DFT results

ordered ScIn0.5Ga0.5O3 (space group P-3m1, No. 164), -2% axial strain in the [0001] direction by SG4 => lowest Γ-point phonon frequency excluding acoustic modes (imaginary reported as negative) 69.90 cm-1
RbCdInF6 (space group P312, No. 149) by r2SCAN+D3(BJ)-ATM (remark: doubtful) => hole eff. mass (directional harmonic avg.) 7.102 m_0
AlB (space group R-3m), on the lattice of MgB by vdW-DF-cx => DOS within ~0.2 eV of EF 0.222 states/eV per atom, average vF 12.43 10⁵ m/s
Ba2SrRuO6 (space group I4/m, No. 87), (001) biaxial strain, ε∥ = -1.5%, ε⊥ = 0 by DFT (PBEsol) (remark: not the ground state; without LO-TO splitting) => highest optical phonon frequency at Γ 750 cm-1
c-BAs, -0.8% axial strain in the [110] direction by HSE06 hybrid DFT => computed direct gap Eg,dir 4.017 eV, energy difference ΔE with respect to the unstrained lattice 0.927 meV per atom, σ_uniaxial (tensile > 0) -2.686 GPa; vs measured: unstrained BAs (F-43m): smallest direct gap 4.12 eV (298 K, ellipsometry)
MgCdPbZnSe4 (space group I-4), -1% uniaxial strain along [110] by r2SCAN+SOC => computed band gap Eg 1.34 eV
AcCuTeO6 (space group P312), +2.4% shear strain between [11-20] and [0001] by HSE06 hybrid DFT => lowest Γ-point phonon frequency excluding acoustic modes (imaginary reported as negative) 91.82 cm-1
ordered GeS1.5Se0.5 (space group Pm, No. 6), ε_biax = -2% in the (100) plane by r2SCAN+rVV10 => lowest Γ-point phonon frequency excluding acoustic modes (imaginary reported as negative) 104.2 cm-1
In3AlAs2Sb2 (space group Cmm2), +0.5% uniaxial strain along [010] by HSE06 hybrid DFT => longest center-to-vertex distance in the As coordination polyhedron 2.684 Å, mean lateral strain ε_lat -0.132 %
Hf2B3C (space group Imm2, No. 44) by r2SCAN meta-GGA => ρ 11.58 g/cm^3, average nearest-neighbour interatomic distance 1.980 Å, a-axis lattice constant 3.045 Å, cell length b 7.181 Å, length of lattice vector c 5.268 Å, average Hf-site bond length (12 nearest neighbors) 2.512 Å
Na2PdC2 (space group P-3m1, No. 164), -1.2% axial strain in the [0001] direction by DFT (PBEsol) (remark: without LO-TO splitting) => highest optical phonon frequency at Γ 1880 cm-1; vs measured: unstrained Na2PdC2 (P-3m1): highest zone-centre phonon 1862 cm⁻¹ (powder, Raman)
Ir2CuAl (space group P4/mmm, No. 123) by AM05 (remark: without LO-TO splitting) => highest optical phonon frequency at Γ 330 cm-1